We ran EAM (force field) on orthorhombic WPt2 in Immm, orthorhombic (+3% isotropic strain within the (001) plane) and found that its lowest q = 0 optical phonon frequency ν_opt (minus sign if imaginary) is 35.86 cm-1. When hexagonal Hf2GeN in P63/mmc, hexagonal (-2.4% isotropic strain within the (0001) plane) is calculated with DFT-r2SCAN, the computed band gap Eg is 0.00 eV. When tetragonal SrAuCuSi2 in I-4m2, tetragonal is calculated with TM, the formation energy from the elements is -0.44 eV per atom. When hexagonal KCuS in P-6m2, hexagonal is calculated with DFT (LDA), the elastic tensor component C13 is 19.80 GPa, the elastic tensor component C33 is 68.28 GPa, the elastic tensor component C44 is 22.08 GPa, the polycrystalline Poisson's ratio ν (Hill average) is 0.254, the polycrystalline longitudinal sound velocity is 5.141 km/s and the isotropic aggregate VS is 2.951 km/s. We ran HSEsol+SOC on monoclinic Sr2Ag3In in Cm, monoclinic (P = 3 GPa) and found that its DOS within ~0.2 eV of EF is 0.472 states/eV per atom. We ran DFT-PBEsol on monoclinic KGaBr3 in C2/m, monoclinic (lattice parameters set to RbGaBr3 values) (remark: without LO-TO splitting) and found that its highest phonon wavenumber at q = 0 (without LO–TO splitting) is 303 cm-1. In experiments on ZnO0.5S0.5 (alloy), the band gap is 2.6 eV (film). We ran DFT-HSE06 on Zn2OS in I-42d (-2.4% biaxial strain in the (100) plane) and found that its computed band gap Eg is 2.58 eV. When CdGeSe2 in P4/mmm is calculated with rVV10, the computed band gap Eg is 0.00 eV. We ran DFT-HSE06 on monoclinic RbKSb2S4 in C2, monoclinic (under biaxial strain of +1.6% in the (001) plane, other dimensions fixed) and found that its computed direct band gap is 2.554 eV, its ΔE vs. the undeformed cell is 1.466 meV atom⁻¹ and its avg. in-plane stress (+ = tension) is 0.439 GPa. We ran MACE-MPA-0 (machine-learned potential) on orthorhombic Ti2Mo in Cmcm, orthorhombic and found that its atomic volume is 16.6 Å³ per atom. We ran DFT-PBEsol on rhombohedral Sn5SSe2Te2 in R3m, rhombohedral (remark: without LO-TO splitting) and found that its highest phonon wavenumber at q = 0 (without LO–TO splitting) is 192 cm-1. When BaScAgS2Te in Cmcm is calculated with GW (G0W0@HSE06), the computed band gap Eg is 1.59 eV. We ran r2SCAN-L on hexagonal Ni3Sb in P63/mmc, hexagonal and found that its DOS within ~0.4 eV of EF is 0.834 states/eV per atom. When monoclinic In2Ga2Te5Se in Cm, monoclinic is calculated with PET-OMat-S+D3(BJ) (machine-learned potential), the VRH shear modulus G is 8.63 GPa, the aggregate Young's modulus Y (VRH) is 23.45 GPa, the highest Gamma-point phonon wavenumber of the calculated cell is 225.2 cm-1, the excess enthalpy over a mechanical mixture of Cmc21 InGaSe3 and Cmc21 InGaTe3 is 14.19 meV atom⁻¹ and the polycrystalline Poisson's ratio ν (Hill average) is 0.358. When orthorhombic CsRb4Cl5 in Immm, orthorhombic is calculated with DFT-PBEsol, the mean high-frequency relative permittivity is 2.416 and the orientationally averaged refractive index in the long-wavelength limit is 1.554. When cubic AgCuAl6 in Fm-3m, cubic is calculated with DFT-PBEsol, the bulk modulus B0 is 96 GPa. We ran PBEsol+D3(BJ) on orthorhombic Cs2Ag2SiC3 in Pmm2, orthorhombic (remark: doubtful: it relaxed to a cell whose proportions differ from the given one's by over 8%) and found that its harmonic average of the effective mass of holes over crystal directions is 1.529 m_0. When rhombohedral Cd4ZnS4Se in R3m, rhombohedral is calculated with PET-MAD-S 1.6 (machine-learned potential), the lowest q = 0 optical phonon frequency ν_opt (minus sign if imaginary) is 27.50 cm-1, the average lattice thermal conductivity at room temperature is 8.388 W/mK, the κL perpendicular to c at room temperature is 8.977 W/mK and the mean κ_lat of the monoisotopic crystal at room temperature is 8.703 W/mK. When tetragonal Ti2SiPTe2 in P-4m2, tetragonal (lattice parameters set to Hf2SiPTe2 values) is calculated with rVV10 (remark: doubtful; without LO-TO splitting), the highest phonon wavenumber at q = 0 (without LO–TO splitting) is 347 cm-1. When cubic Mn3Co in Pm-3m, cubic is calculated with WC (remark: doubtful), the DOS within ~0.2 eV of EF is 1.384 states/eV per atom and the mean Fermi velocity ⟨vF⟩ is 2.808 10⁵ m/s. When rhombohedral SrAsH in R3m, rhombohedral is calculated with PET-OMat-S (machine-learned potential), the lowest q = 0 optical phonon frequency ν_opt (minus sign if imaginary) is 108.5 cm-1. We ran optB88-vdW on rhombohedral LaPd2Ga in R-3m, rhombohedral (remark: without LO-TO splitting) and found that its highest phonon wavenumber at q = 0 (without LO–TO splitting) is 195 cm-1. Experiment gives NaTaO3 (orthorhombic perovskite, Pnma) a formation enthalpy of -1378 kJ/mol (powder, 298 K, oxide melt solution calorimetry with thermochemical cycle). We ran SevenNet-l3i5 (machine-learned potential) on orthorhombic NaTaO3 in Cmmm, orthorhombic and found that its formation energy from the elements is -2.58 eV per atom. We ran DFT-r2SCAN on cubic Sn3P4 in P-43m, cubic (remark: doubtful) and found that its average lattice thermal conductivity at room temperature is 17.27 W/mK and its mean κ_lat of the monoisotopic crystal at room temperature is 19.66 W/mK.